{"compound": "Ga3Al3P4As2", "space_group": "P3m1", "method": "HSE06", "calculated smallest direct gap [eV]": 2.459}
{"compound": "BeSr3N2O", "space_group": "P4/mmm", "method": "r²SCANh", "calculated smallest direct gap [eV]": 2.175}
{"compound": "CaSrNF", "space_group": "R3m", "method": "PBEsol", "calculated smallest direct gap [eV]": 1.734}
{"compound": "Hg2MgSeTe2", "space_group": "Imm2", "system": "at 3 GPa", "method": "HSE06", "calculated smallest direct gap [eV]": 0.868}
{"compound": "SrHfNb2O8", "space_group": "P-3m1", "system": "on the lattice of SrHfV2O8", "method": "AM05+U", "calculated smallest direct gap [eV]": 4.202}
{"compound": "CdPb2S2Se", "space_group": "Cm", "system": "+2% (001) biaxial strain", "method": "SCAN", "calculated smallest direct gap [eV]": 1.320}
{"compound": "ZnHfN2", "space_group": "P3m1", "system": "+1.5% uniaxial strain along [0001]", "method": "DD-r²SCANH", "calculated smallest direct gap [eV]": 3.788}
{"compound": "alpha-cristobalite GeO2", "space_group": "P4_12_12", "system": "+0.75% [100] uniaxial strain", "method": "r²SCAN", "calculated smallest direct gap [eV]": 4.194, "observed": "unstrained GeO2 (rutile, P42/mnm): band gap = 4.6 eV"}
{"compound": "TlLiS", "space_group": "P3m1", "system": "under +1.12% shear between [0001] and [1-100]", "method": "HSE06", "calculated smallest direct gap [eV]": 2.597}
{"compound": "HgCd4Se5", "space_group": "I-4", "method": "HSEsol", "calculated smallest direct gap [eV]": 0.996}
{"compound": "BaPb3O4", "space_group": "I4mm", "system": "-0.75% uniaxial strain along [100]", "method": "r²SCAN+rVV10", "calculated smallest direct gap [eV]": 2.349}
{"compound": "KNaZnTe2", "space_group": "I-4m2", "method": "GW (G₀W₀@r²SCAN)", "calculated smallest direct gap [eV]": 2.288}
{"compound": "Tl3ClBr2", "space_group": "Immm", "method": "HSE06", "calculated smallest direct gap [eV]": 2.945}
{"compound": "Sr2OIBr", "space_group": "Ima2", "system": "-0.75% (100) biaxial strain", "method": "r²SCANh", "calculated smallest direct gap [eV]": 4.831, "energy relative to the unstrained cell [meV/atom]": 0.458, "mean in-plane stress, positive in tension [GPa]": -0.336}
{"compound": "In2Al3As3Sb2", "space_group": "Imm2", "method": "PBEsol", "calculated smallest direct gap [eV]": 0.331}
{"compound": "HfCd6O8", "space_group": "Fm-3m", "method": "r²SCAN+rVV10", "calculated smallest direct gap [eV]": 0.730}
{"compound": "alpha-quartz SiO2", "space_group": "P3221", "system": "+0.5% uniaxial strain along [0001]", "method": "HSE06", "calculated smallest direct gap [eV]": 8.096, "observed": "unstrained SiO2 (P42/mnm): optical gap = 8.75 eV (single crystal, 290 K, optical absorption threshold)"}
{"compound": "AuKCsAs", "space_group": "P2_1/m", "system": "pressure: 2 GPa", "method": "RS-DDH", "calculated smallest direct gap [eV]": 1.607}
{"compound": "WSTe", "space_group": "R3m", "system": "-1.5% (0001) biaxial strain", "method": "DD-RSH-CAM", "calculated smallest direct gap [eV]": 1.925}
{"compound": "Rb2Te5", "space_group": "C2/m", "method": "DD-RSH-CAM", "calculated smallest direct gap [eV]": 1.180}
{"compound": "zinc-blende InP", "space_group": "F-43m", "system": "under +3.6% shear between [110] and [001]", "method": "WC", "calculated smallest direct gap [eV]": 0.367, "observed": "unstrained InP (F-43m): band gap = 1.35 eV (300 K)"}
{"compound": "RbKMg2Sb2", "space_group": "P4mm", "method": "DD-RSH-CAM", "calculated smallest direct gap [eV]": 1.882}
{"compound": "ZrCaO3", "space_group": "R3c", "method": "HSE06", "calculated smallest direct gap [eV]": 6.229}
{"compound": "RhBiBr6", "space_group": "C2", "method": "LDA", "calculated smallest direct gap [eV]": 1.170}
{"compound": "Lu2Ge2O7", "space_group": "C2/m", "method": "HSE06", "calculated smallest direct gap [eV]": 5.745}
{"compound": "Ta2SrBa3O9", "space_group": "P-3m1", "system": "-1.2% (10-10) biaxial strain", "method": "HISS", "calculated smallest direct gap [eV]": 5.896, "energy relative to the unstrained cell [meV/atom]": 2.764, "mean in-plane stress, positive in tension [GPa]": -2.442}
{"compound": "Mg3BN3", "space_group": "P6_3/m", "system": "pressure: 12 GPa", "method": "r²SCAN", "calculated smallest direct gap [eV]": 3.451}
{"compound": "IrRbS2", "space_group": "R-3m", "method": "DD-RSH-CAM", "calculated smallest direct gap [eV]": 2.857}
{"compound": "AlGaSnI6", "space_group": "R3", "system": "+1% uniaxial strain along [1-100], other dimensions held", "method": "r²SCAN50", "calculated smallest direct gap [eV]": 5.038}
{"compound": "ScCsS2", "space_group": "P6_3/mmc", "system": "[1-100] axis strained by -4.5%, remaining dimensions unchanged", "method": "r²SCAN", "calculated smallest direct gap [eV]": 2.709}
{"compound": "Sb2S2Se", "space_group": "R-3m", "method": "HSE06+D3", "calculated smallest direct gap [eV]": 1.039, "observed": "Sb2S2Se (alloy, Pnma): band gap = 1.42 eV (film, optical transmission)"}
{"compound": "Si2S3O", "space_group": "C2", "system": "+3% biaxial strain in the (010) plane, other dimensions held", "method": "HSE12s", "calculated smallest direct gap [eV]": 4.551, "energy relative to the unstrained cell [meV/atom]": 10.73, "mean in-plane stress, positive in tension [GPa]": 2.629}